Computed values

compound	symmetry	case	theory	atomic volume [Å3/atom]	lab value
Pd18Sr2Sb3P7	P3m1	-	r2SCAN	18.2	-
Al5GeSb4	I-4	-	r²SCAN+rVV10	28.0	-
Sn2AgLiTe3	R3m	-	PBE	29.4	-
RhTe2	Pa-3	-	r2SCAN	22.9	volume = 22.27 Å³/atom (diffraction)
Be2KP2	I4/mmm	-	r2SCAN	17.5	-
NO2ClF2	P-1	-	r²SCAN+D4	16.2	-
K2ZnSiSe4	I-4	-	r²SCAN+rVV10	27.3	-
Ir4Ra3Ge4	I-43m	-	r2SCAN	23.0	-
TaLa2LiO6	R-3	-	HSE06	12.7	-
ZnIn2S4	P21/m	-	r2SCAN	23.5	ZnIn2S4 (R3m): volume = 22.90 Å³/atom (diffraction)
GeSb2O6	P312	non-spin-polarized	r²SCAN+rVV10	12.2	-
YNaCs2H6	Fm-3m	-	r²SCAN+rVV10	19.3	-